Computed values

formula  space group  case  experiment  theory  remark  calculated Eg (direct) [eV]
tetragonal C₂Mg  P4₂/mnm, tetragonal  (100) face, thickness t = 3.9 Å  -  HISS  -  5.460
cubic CaF₂  Fm-3m, cubic  (311) face, thickness t = 9.8 Å  bulk CaF2 (Fm-3m): smallest direct gap = 12.1 eV (far-UV reflectance)  HSE06 hybrid DFT  -  7.736
monoclinic O₂Rb  C2/c, monoclinic  (010) face, thickness t = 4.5 Å  -  HSE06 hybrid DFT  doubtful  0.778
monoclinic Bi₂I₂STe  Pm, monoclinic  -  -  GW (G₀W₀@PBEsol)  -  2.169
Rb2SrSn2Se4  C2/m  (010) surface, 4.2 Å film  -  r2SCAN meta-GGA  -  1.389
monoclinic Ag₄Se₄Si  Cm, monoclinic  (010) face, thickness t = 13.2 Å  -  HSE06 hybrid DFT  -  0.701
Sn2PtS6  R-3  sheet, 1 layer  -  HSE06+D3  -  3.114
W2Mo3S5Se5  Cm  -  -  HSE06+D3(BJ)  -  2.100
monoclinic Br₅Na₃Tl₂  C2/m, monoclinic  (100) face, thickness t = 6.3 Å  -  mBEEF  -  3.686
tetragonal CaCl₃Rb  I4/mcm, tetragonal  (100) face, thickness t = 14.7 Å  -  HSE06 hybrid DFT  -  6.153
monoclinic ordered Mg₀.₅Cd₀.₂₅Zn₀.₂₅Se  Cm, monoclinic  -  -  mBEEF  -  2.394
orthorhombic O₃TiZn  Cmc2₁, orthorhombic  (010) face, thickness t = 13.7 Å  bulk O3TiZn (R-3): band gap = 3.1 eV  GGA-PBEsol  -  2.430
monoclinic As₃B₅Sb₂  C2, monoclinic  (100) face, thickness t = 11.7 Å  -  HSE06 hybrid DFT  -  0.716
wurtzite CdO  P6₃mc, hexagonal  (11-20) face, thickness t = 14.5 Å  bulk CdO (Fm-3m): smallest direct gap = 2.2 eV  HISS  -  2.180
rhombohedral H₂HfTe  R3m, rhombohedral  (11-20) face, thickness t = 8.9 Å  -  HSE06 hybrid DFT  -  1.524
tetragonal Ag₂Br₄Hg  I-42m, tetragonal  (101) face, thickness t = 10.7 Å  -  HISS  -  3.227